Computed values

[PBEsol+DMFT] monoclinic Ta2NbW2Al4 in C2/m, #12: highest long-lived on-site d-electron moment in the paramagnetic (PM) phase = 0.078 μ_B, max. d-shell μ_inst = 1.718 μ_B, m*/m_band = 1.016
[MACE-MPA-0 (machine-learned potential)] monoclinic RuWMoO8 in Cm, #8, +0.75% biaxial strain in the (100) plane: energy difference ΔE with respect to the unstrained lattice = 1.817 meV per atom, avg. in-plane stress (+ = tension) = 2.702 GPa
[PBEsol] tetragonal SrCu2SiS4 in P-42c, #112: ΔEf = -0.78 eV atom⁻¹
[r2SCAN] trigonal Pt2ZnGe2 in P-3m1, #164, at 6 GPa: a = 4.265 Å, c-axis length = 5.124 Å, ρ = 12.36 g/cm3, mean nearest-neighbour (NN) spacing = 2.513 Å, shortest Pt–neighbor distance in the first coordination shell = 2.481 Å, maximum distance from Pt to its first-shell neighbors = 2.642 Å
[r2SCAN+rVV10] monoclinic Sc4FeSeS2 in P2/m, #10: ΔEf = -1.44 eV atom⁻¹
[evGW0@r2SCAN] rhombohedral ordered Mg0.25Zn0.75S in R3m, #160: computed smallest valence-to-conduction band gap at the same k-point = 3.896 eV; vs lab value: Mg0.25Zn0.75S (alloy, P63mc): band gap 3.95 eV (film, 300 K, optical transmission)
[PBEsol] orthorhombic manganese sulfate in Cmcm, #63, -3.6% biaxial strain in the (001) plane: lowest ω_opt(Γ) (< 0 if imaginary) = -26.65 cm⁻¹
[PET-OMAD-S (machine-learned potential)] orthorhombic Nb2PtPd3 in Pmm2, #25: bulk elastic modulus = 212 GPa
[HISS] monoclinic ordered NbMo2.5W2.5 in P2/c, #13, -0.5% biaxial strain in the (001) plane: N(E) within ~0.4 eV of EF = 0.329 states/eV per atom, energy difference ΔE with respect to the unstrained lattice = 1.463 meV per atom, avg. in-plane stress (+ = tension) = -3.088 GPa
[r2SCAN+rVV10] tetragonal TaCu2Al5 in I4/mmm, #139: computed band gap = 0.00 eV
[DD-PBE0] Hg2Zn5S7 in I-4m2, -2% biaxial strain in the (001) plane: computed smallest valence-to-conduction band gap at the same k-point = 1.727 eV
[PBEsol] CdAlAsTe in R3m: ΔEf = -0.31 eV atom⁻¹
[PBEsol] BaYSb in I4/mmm: ΔEf = -0.88 eV atom⁻¹
[PBEsol] tetragonal CoMn in P4/mmm, #123: computed band gap = 0.00 eV
[EAM (force field)] monoclinic Co3PtCu4 in P2/m, #10, -0.8% biaxial strain in the (001) plane: energy difference ΔE with respect to the unstrained lattice = 0.636 meV per atom, avg. in-plane stress (+ = tension) = -1.115 GPa
[r2SCAN+D3(BJ)] monoclinic HSbS2 in C2/m, #12: threshold energy for strong absorption (10 per micrometer) = 2.570 eV, R at 589 nm = 30.18 %, n(589 nm) = 3.415, absorption index k at 589 nm = 0.273, n(193 nm) = 1.274, absorption index k at 193 nm = 1.748
[r2SCAN] tetragonal CoPt2Pd in P4/mmm, #123, on the lattice of CoPt2Ni: N(E) within ~0.2 eV of EF = 0.819 states/eV per atom, ⟨vF⟩ = 4.697 10⁵ m/s, degree of spin polarisation around EF = -46.66 %, maximum spin magnetic moment on a single atom = 2.189 μ_B
[TM] cubic FeIrPdGa in F-43m, #216: N(E) within ~0.2 eV of EF = 0.804 states/eV per atom, ⟨vF⟩ = 2.633 10⁵ m/s, degree of spin polarisation around EF = -62.20 %, maximum spin magnetic moment on a single atom = 3.051 μ_B
[LDA] chalcopyrite magnesium silicon arsenide, -1.5% biaxial strain in the (100) plane: volume = 22.8 Å³ per atom
[RPA@r2SCAN] LiZnBN2 in I-4m2: ΔEf = -0.68 eV atom⁻¹
[r2SCAN] BaGe7P12 in R-3, +1% biaxial strain in the (0001) plane: energy difference ΔE with respect to the unstrained lattice = 1.591 meV per atom, avg. in-plane stress (+ = tension) = 1.233 GPa
[SevenNet-0 (machine-learned potential)] orthorhombic SrInAgSSe2 in Cmcm, #63: isotropic shear modulus μ (Hill approximation) = 12.97 GPa, E_VRH = 35.25 GPa, Poisson's ratio from the Hill-averaged bulk and shear moduli = 0.359, longitudinal acoustic velocity (polycrystalline average) = 3.243 km/s, polycrystalline shear wave velocity = 1.520 km/s, Debye temperature derived from elastic moduli = 175.0 K
[PBEsol] hexagonal Mg4IrPdIn2 in P-6m2, #187: bulk elastic modulus = 84 GPa
[MACE-MPA-0 (machine-learned potential)] tetragonal dimanganese boride in I4/mcm, #140, -1.5% biaxial strain in the (001) plane: energy difference ΔE with respect to the unstrained lattice = 5.286 meV per atom, avg. in-plane stress (+ = tension) = -6.558 GPa
[PBEsol] orthorhombic CsPbBr3 in Pnma, -2.4% uniaxial strain along [010], other dimensions held: threshold energy for strong absorption (10 per micrometer) = 3.664 eV, R at 589 nm = 15.99 %, n(589 nm) = 2.333, absorption index k at 589 nm = 0.000, n(193 nm) = 1.130, absorption index k at 193 nm = 0.955
[HISS] MnCo2B4 in Immm, spins up-up-down-down: maximum spin magnetic moment on a single atom = 2.920 μ_B
[PET-OMat-S (machine-learned potential)] MgMnCo2 in R-3m: ΔEf = 0.10 eV atom⁻¹
[HSE06+D3(BJ)] trigonal ordered GeS1.25Te0.75 in P3m1, #156 (remark: doubtful: it includes the strain energy of another functional's geometry): ΔEf = -0.14 eV atom⁻¹
[PBEsol] tetragonal Mn2CuNiSe4 in P-42m, #111: N(E) within ~0.2 eV of EF = 0.493 states/eV per atom, degree of spin polarisation around EF = 96.82 %, maximum spin magnetic moment on a single atom = 3.388 μ_B
[MACE-MPA-0 (machine-learned potential)] Fe3CoPt2Ni2 in Pmmm, -1.5% uniaxial strain along [100]: energy difference ΔE with respect to the unstrained lattice = 1.431 meV per atom, uniaxial stress (+ tensile, − compressive) = -2.412 GPa
[HSE06] tetragonal Pt2RhCo4Ni in P4/mmm, #123: computed band gap = 0.00 eV
[PBEsol] TaWMo2Co12 in P-6m2, -1% biaxial strain in the (0001) plane: volume = 11.0 Å³ per atom